Pt2TiZrSe4Te4, two-dimensional crystal by rSCAN -> calculated band gap Eg 0.39 eV
thallium gallium telluride (TlGaTe2) (space group No. 140) by GW (G0W0 from PBE) -> calculated band gap Eg 1.10 eV [lab value: band gap 0.84 eV (thermal gap from electrical transport)]
lanthanum aluminate (LaAlO3) (space group No. 140), (100) surface plane, 5.4 Å thick film by PW91 -> calculated band gap Eg 3.72 eV [lab value: bulk LaAlO3 (R-3c): band gap 5.6 eV (single crystal, optical measurement)]
Li3Al2GaO6 (space group C2/m) by GW (G0W0 from PBE) -> calculated band gap Eg 7.47 eV
CuAl, thin (11-20)-oriented layer, ~8 Å slab cut parallel to {110} of the cubic parent structure, with Pt occupying the outermost Cu sites by PBEsol -> calculated band gap Eg 0.00 eV
(010) MoW5 surface (space group No. 65), 4.5 Å thick film by LDA -> calculated band gap Eg 0.00 eV
Ge4S2TeSe (space group No. 6) by PBE -> calculated band gap Eg 0.73 eV
YInAl10N12 (space group P-1) by HSE06@PBE -> calculated band gap Eg 4.87 eV
Ge (space group P63/mmc), (0001) surface, 17.4 Å film by LDA (VWN) -> calculated band gap Eg 0.00 eV
Mg2Cd2CaZnO6 (space group Cm) by r2SCAN -> calculated band gap Eg 1.76 eV
zinc-blende AlP (space group F-43m) by GW (G0W0 from PBE) -> calculated band gap Eg 2.28 eV [lab value: band gap 2.45 eV (300 K, indirect)]
corundum-type In2O3 (space group R-3c), (10-11) surface, 9.2 Å film by HSE06@PBE -> calculated band gap Eg 2.20 eV [lab value: bulk In2O3 (corundum (α), R-3c): optical gap 3.7 eV]
TiPbTe3 (space group No. 160), two-dimensional crystal, 1-layer slab by rev-vdW-DF2 -> calculated band gap Eg 0.00 eV
HfSiS (space group No. 129) by RPBE -> calculated band gap Eg 0.00 eV [lab value: band gap 0 eV (PbFCl-type tetragonal, metallic, no gap)]
Al3Pd2NiY3 (space group No. 174) by revPBE -> calculated band gap Eg 0.00 eV
ordered In0.5Ga0.5Se (space group No. 186), two-dimensional crystal, 1-layer slab by LDA -> calculated band gap Eg 1.73 eV